Computed values

compound  symmetry  system  method  remark  result  observed
Zr4GaC3  P63/mmc  neutral Ga-on-Zr antisite (6-fold site), 48-atom cell, from the pure elements  r2SCAN  -  ΔEf 5.50 eV  -
Ag2SbBS4  Pmn21  neutral B vacancy, 32-atom cell, from the pure elements  HSE06  doubtful: it includes the strain energy of another functional's geometry  ΔEf 2.61 eV  -
Al₂Mg  Fddd, No. 70  Ge-on-Al substitution (Ge_Al) (next to 8 Al and 4 Mg), 1/16 substitution  PET-OMAD-S (machine-learned potential)  -  substitutional energy -0.06 eV  -
Nb2VAu2  I4/mmm  (001) surface, 15.2 Å film  r2SCAN  -  computed Eg 0.00 eV  -
Mo₂NbTa₂S₁₀  P1, No. 1  N-on-S substitution (N_S) (site 5 of 10), 1/20 substitution  r2SCAN+rVV10+SOC  doubtful: it includes the strain energy of another functional's geometry  substitutional energy 1.40 eV  -
MgScPt6  P4/mmm  -  MACE-MPA-0 (machine-learned potential)  -  cell volume per atom 15.9 Å^3/atom  -
InIrY₄  F4̄3m, No. 216  -  LDA  doubtful: it includes the strain energy of another functional's geometry  ΔEf -0.58 eV/atom  -
Zn₄CuCoMn₂  Pmmm, No. 47  -  r2SCAN  -  density of states within about 0.4 eV of the Fermi energy 0.428 states/eV per atom; DOS spin polarization near EF -31.47 %; largest local magnetic moment (spin contribution) 3.467 μB  -
Cu₂Fe₃Ni₃  Cmmm, No. 65  -  r2SCAN  -  density of states within about 0.4 eV of the Fermi energy 0.666 states/eV per atom; DOS spin polarization near EF -59.54 %; G_VRH 78.00 GPa; aggregate Young's modulus Y (VRH) 205.4 GPa; maximum zone-centre vibrational frequency of the computational cell 289.1 cm-1; largest local magnetic moment (spin contribution) 3.095 μB  -
In₂ZnPd₃  P4/mmm, No. 123  -  PBEsol  -  density of states within about 0.4 eV of the Fermi energy 0.376 states/eV per atom  -
Al₃Cu₂Rh  P4/mmm, No. 123  Si-on-Al substitution (Si_Al) (next to 6 Al, 4 Cu and 4 Rh), 1/12 substitution  vdW-DF-cx  -  density of states within about 0.4 eV of the Fermi energy 0.333 states/eV per atom  -
silicon carbide (SiC)  P3m1, No. 156  Ni-on-Si substitution (Ni_Si) (site 5 of 5), 1/35 substitution  HSE06  -  computed gap between the highest occupied and lowest unoccupied levels 0.000 eV; total magnetic moment per cell 2 μB; largest local magnetic moment (spin contribution) 1.342 μB  -
GaMoO₄  I4₁md, No. 109  (110)-oriented surface, film thickness 6.9 Å  HSE06  doubtful: it includes the strain energy of another functional's geometry  E_surf 0.98 J/m2  -
PdCoZr₄  P4/mcc, No. 124  neutral Zr on the Pd site (Zr_Pd), periodic cell with 24 atoms  r2SCAN  -  density of states within about 0.4 eV of the Fermi energy 1.124 states/eV per atom  -
BaPdSiGe2  I4mm  -  r2SCAN  -  cell volume per atom 21.1 Å^3/atom  -
WNbTa₂C₂  P3m1, No. 156  (112̄0)-oriented surface, film thickness 4.6 Å  r2SCAN  -  density of states within about 0.2 eV of the Fermi energy 0.714 states/eV per atom  -
NbCrSr₂O₆  C2/m, No. 12  N-on-O substitution (N_O) (5-fold site), 1/18 substitution  r2SCAN  not the ground state; doubtful  computed largest gap near EF 0.653 eV; computed gap between the highest occupied and lowest unoccupied levels 0.171 eV  undoped NbCrSr2O6 (Fm-3m): band gap = 2.36 eV (diffuse reflectance)
VCoPt14  P4/mmm  neutral Pt vacancy (site 2 of 5), 32-atom cell, from the pure elements  r2SCAN  -  ΔEf 0.86 eV  -
AgPd₃  P6₃/mmc, No. 194  -  MACE-MPA-0 (machine-learned potential)  -  ΔEf 0.00 eV/atom  -
ZnSrSb₂  I4/mmm, No. 139  (100)-oriented surface, film thickness 8.7 Å  HISS  -  ionization potential (IP) 4.03 eV  -
Sc3FeIn3Ge2  P-62m  (10-10) surface, 12.2 Å film  r2SCAN  doubtful: it includes the strain energy of another functional's geometry  E_surf 1.12 J/m2  -
full-Heusler Co₂FeGe  -  -  r2SCAN  -  density of states within about 0.4 eV of the Fermi energy 0.256 states/eV per atom; largest local magnetic moment (spin contribution) 3.103 μB  -
MgZnSn  Cmc21  Li substituting for Zn, 1 in 8  r2SCAN+SOC  doubtful: it includes the strain energy of another functional's geometry  substitutional energy -0.56 eV  -
Rh2InP  Pmmn  -  PET-OMAD-S (machine-learned potential)  -  lowest zone-center optical phonon frequency (negative if imaginary) 84.69 cm-1  -